Compound  Symmetry  Case  lab value  Functional  Remark  Result
GeSb2Se2Te2  R3m  sheet, 1 layer  -  LDA  doubtful  ionization potential (IP) 5.3 eV
Ga5N2P2As  R3m  (11-20) surface, 5.4 Å film  -  PET-OMAD-S (machine-learned potential)  -  surface energy 0.6 J m⁻²
cubic Na3SbSe4  -  -  -  PBE  -  longitudinal sound speed in the polycrystalline material 2.545 km s⁻¹
TaNbC  #10  V_C[0] defect (next to 4 Nb and 2 Ta), 24-atom supercell, referenced to the pure elements  -  LDA  -  E_f 3.1 eV
Al4SbPAs2  #6  V_As[0] defect (site 2 of 2), periodic cell with 32 atoms  -  PBEsol  doubtful: the moment doesn't fit the electron count, so bands are partly filled on this k-mesh  calculated largest eigenvalue gap in the neighborhood of the Fermi level 0.285 eV; calculated highest occupied to lowest unoccupied eigenvalue gap 0.000 eV
ordered Mg0.75Cd0.25O  #221  -  -  PBEsol  -  cell volume per atom 11 A^3/atom
Cu  Fm-3m  Ag substituting for Cu, 6.25% Ag  -  PBE  doubtful: the k-mesh, or the interpolation on it, may be too coarse  density of states N(E) averaged over approximately EF ± 0.4 eV 0.306 states/eV per atom
BiSbTe3  #11  sheet, 2-layer  -  rVV10  -  electron affinity (EA) 4.5 eV
VO2(R)  -  (100) face, d_slab = 4.6 Å  -  PBEsol  doubtful  density of states N(E) averaged over approximately EF ± 0.2 eV 0.973 states/eV per atom
ScCu3In2O6  #12  (010) face, d_slab = 4.9 Å  -  PBEsol  -  surface energy 1.0 J m⁻²
MgSiO3  #161  (11-20) face, d_slab = 9.8 Å  -  PBE  -  surface energy 1.0 J m⁻²
TeSe  #3  -  -  PBE+D3(BJ)  doubtful  alloy formation energy referenced to the P3121 phases of tellurium and selenium 14.77 meV per atom
W  Im-3m  (110) surface, 11.3 Å film  work function = 5.25 eV (bcc, (110) face, thermionic emission)  revPBE  -  WF 4.4 eV
WRuO4  #65  N_O defect (next to 2 Ru and 1 W), 25% N doping, -2% biaxial strain in the (010) plane ({110} in the parent tetragonal cell)  -  PBE  -  a 6.681 Å; unit-cell edge length b 6.974 Å; cell length c 2.774 Å; mean dopant–neighbour distance over the 3 closest atoms 1.923 Å; change in average atomic volume 0.147 %
Mg2SnSiN4  #82  -  -  PET-OMat-S (machine-learned potential)  -  stiffness matrix element C44 118.5 GPa
ordered Hf0.25Ti0.75N  #12  (010) face, d_slab = 7.7 Å  -  PBE  -  calculated E_gap 0.0 eV
ZrSiC2  #160  Hf_Zr defect, substituted fraction x = 1/7  -  r²SCAN  -  calculated largest eigenvalue gap in the neighborhood of the Fermi level 1.406 eV; calculated highest occupied to lowest unoccupied eigenvalue gap 1.406 eV
Bi2Te3-type In2Te3  -  sheet, 2-layer  -  PBE+D3(BJ)  -  average nearest-neighbor distance 2.936 Å; separation of the outermost nuclei along the surface normal 16.31 Å; avg. interlayer spacing 9.395 Å
Sb8Te3Se3  C2/m  -  -  PBE  -  ΔEf -0.1 eV/atom
NbTe4  #124  -  -  PBE  -  bulk modulus B 33 GPa
AlB2N3  #156  (11-20) face, d_slab = 8.2 Å  -  HSE06@PBE  -  calculated E_gap 3.6 eV
HfO2  #12  -  HfO2 (P21/c): volume = 11.53 Å³/atom (diffraction)  PBE  -  cell volume per atom 15 A^3/atom
TiVO4  #63  -  -  LDA  doubtful  ΔEf -3.0 eV/atom
ordered Ta0.5Nb0.5C  #187  (11-20) face, d_slab = 3.7 Å  -  PBE  -  surface energy 2.1 J m⁻²
ScBAs2  Cm  -  -  PBE  -  density of states N(E) averaged over approximately EF ± 0.4 eV 0.255 states/eV per atom
SnS2  -  V_S[0] defect in a sheet, periodic cell with 36 atoms  -  r²SCAN  -  electron affinity (EA) 5.1 eV
CoAgCu  #11  (010) face, d_slab = 4.0 Å  -  PBE  -  surface energy 1.3 J m⁻²
In2Ga4As5Sb  #156  V_In[0] defect (next to 4 As), periodic cell with 36 atoms  -  PBE  doubtful: the moment doesn't fit the electron count, so bands are partly filled on this k-mesh  net μ_spin per cell 0.777 Bohr magnetons; maximum local spin moment 0.134 Bohr magnetons
CuAl3  #221  (111) face, d_slab = 4.5 Å  -  PBE  -  WF 4.2 eV
Zr2Ti2VN5  #71  (010) face, d_slab = 4.4 Å  -  PBE  not the ground state  density of states N(E) averaged over approximately EF ± 0.2 eV 0.585 states/eV per atom; electron spin polarization in an energy window around EF 13.53 %; maximum local spin moment 0.927 Bohr magnetons
ordered In0.75Al0.25Sb  #8  -  -  SevenNet-l3i5+D3(BJ) (machine-learned potential)  -  ΔEf 0.0 eV/atom
CoAg  #187  (11-20) face, d_slab = 8.0 Å  -  PBEsol  -  average nearest-neighbor distance 2.437 Å; separation of the film's two opposite outermost atomic planes 7.098 Å; shortest interatomic distance d_min 2.215 Å